How well do first-principles methods describe LiCdBO3 (P-1)?

Density: calculated: DFT-PBE 4.29 g/cm³; DFT (r2SCAN) 4.5 g/cm³; rev-vdW-DF2 4.44 g/cm³; HSE06+D3 4.62 g/cm³; hybrid DFT (HSE06) 4.448 g/cm³; r²SCANh 4.53 g/cm³; r²SCAN+rVV10 4.57 g/cm³ | expt.: 4.5 g/cm³ (α, triclinic)
Volume: calculated: SevenNet-0 (machine-learned potential) 11.59 Å³/atom; r²SCAN+D4 10.83 Å³/atom; PET-OMAD-S (machine-learned potential) 10.98 Å³/atom; HSE06+D3 10.67 Å³/atom; DFT-PBEsol 10.95 Å³/atom; hybrid DFT (HSE06) 11.08 Å³/atom; DFT-PBE 11.49 Å³/atom; r²SCANh 10.87 Å³/atom; DFT (r2SCAN) 10.95 Å³/atom; MACE-MPA-0+D3(BJ) (machine-learned potential) 11.25 Å³/atom; rev-vdW-DF2 11.11 Å³/atom; r²SCAN+rVV10 10.79 Å³/atom | expt.: 10.99 Å³/atom (diffraction)